Calculated properties

With PBE+D3, we obtain for Sb2Se2Te [R-3m] (+1% biaxial strain in the (0001) plane) a frequency of the lowest Γ-point optical mode (negative values denote imaginary frequencies) of 55.97 cm⁻¹.

Calculations on cubic CsPbBr₃ with PBE+D3(BJ) yield a frequency of the lowest Γ-point optical mode (negative values denote imaginary frequencies) of 10.29 cm⁻¹.

Calculations on RuCoIr [P3m1] with MACE-MPA-0 (machine-learned potential) (remark: not the ground state) yield a frequency of the lowest Γ-point optical mode (negative values denote imaginary frequencies) of 99.30 cm⁻¹.

Calculations on L12 Pd3Sn [Pm-3m] with DFT (LDA) yield a frequency of the lowest Γ-point optical mode (negative values denote imaginary frequencies) of 116.3 cm⁻¹.

With DFT-PBEsol, we obtain for MgAl₂O₄ spinel (-1% biaxial strain in the (001) plane) a frequency of the lowest Γ-point optical mode (negative values denote imaginary frequencies) of 251.8 cm⁻¹, an average electronic part of the relative permittivity of 3.077, a static refractive index n(0) averaged over directions of 1.754 and a birefringence Δn (ne − no) of 0.006. In the lab, unstrained MgAl2O4 (Fd-3m) shows an electronic permittivity of 2.77 (300 K, infrared reflectance). In the lab, unstrained MgAl2O4 (spinel, Fd-3m) shows a refractive index of 1.717 (at 589 nm, natural).

With PET-OMAD-S (machine-learned potential), we obtain for ordered Cd₀.₅Zn₀.₅O [P-4m2, tetragonal] (+3% shear strain between [110] and [001]) a frequency of the lowest Γ-point optical mode (negative values denote imaginary frequencies) of 92.62 cm⁻¹.

With vdW-DF-cx, we obtain for RuSi2 [Fm-3m] (on the lattice of NiSi2) a frequency of the lowest Γ-point optical mode (negative values denote imaginary frequencies) of 346.7 cm⁻¹.

With PET-OMat-S+D3(BJ) (machine-learned potential), we obtain for LuNiP [F-43m] a frequency of the lowest Γ-point optical mode (negative values denote imaginary frequencies) of 219.5 cm⁻¹.

With SevenNet-0 (machine-learned potential), we obtain for Ce2InO2 [I4/mmm] a frequency of the lowest Γ-point optical mode (negative values denote imaginary frequencies) of 83.38 cm⁻¹.

With GFN1-xTB (tight binding), we obtain for Al₃P₂As [Cm, monoclinic] a frequency of the lowest Γ-point optical mode (negative values denote imaginary frequencies) of 63.78 cm⁻¹.

With WC, we obtain for a two-dimensional (2D) nanosheet of Cd₂ZnCl₆ (+2.4% biaxial strain in its plane) a frequency of the lowest Γ-point optical mode (negative values denote imaginary frequencies) of 45.72 cm⁻¹.

With DFT-PBE, we obtain for PtPdSi [F-43m, cubic] (+1.5% uniaxial strain along [001]) a frequency of the lowest Γ-point optical mode (negative values denote imaginary frequencies) of 158.1 cm⁻¹.

With PET-OMAD-S (machine-learned potential), we obtain for antifluorite Mg₂Sn (on the lattice of Mg2Pb) a frequency of the lowest Γ-point optical mode (negative values denote imaginary frequencies) of 170.8 cm⁻¹.

With GFN1-xTB (tight binding), we obtain for PtS₂ [P-3m1, trigonal] (+1% biaxial strain in the (0001) plane) a frequency of the lowest Γ-point optical mode (negative values denote imaginary frequencies) of -238.6 cm⁻¹.

Calculations on AuAgZn2 [Fm-3m] with revPBE yield a frequency of the lowest Γ-point optical mode (negative values denote imaginary frequencies) of 118.7 cm⁻¹.

Calculations on Na2MoO4 [Fd-3m] (+2% biaxial strain in the (001) plane, other dimensions held) with DFT-PBEsol yield a frequency of the lowest Γ-point optical mode (negative values denote imaginary frequencies) of 101.2 cm⁻¹, an average electronic part of the relative permittivity of 2.889, a static refractive index n(0) averaged over directions of 1.700 and a birefringence Δn (ne − no) of -0.007. Experiment gives unstrained Na2MoO4 (Fd-3m) a refractive index of 1.714 (powder, at 589 nm, grain immersion).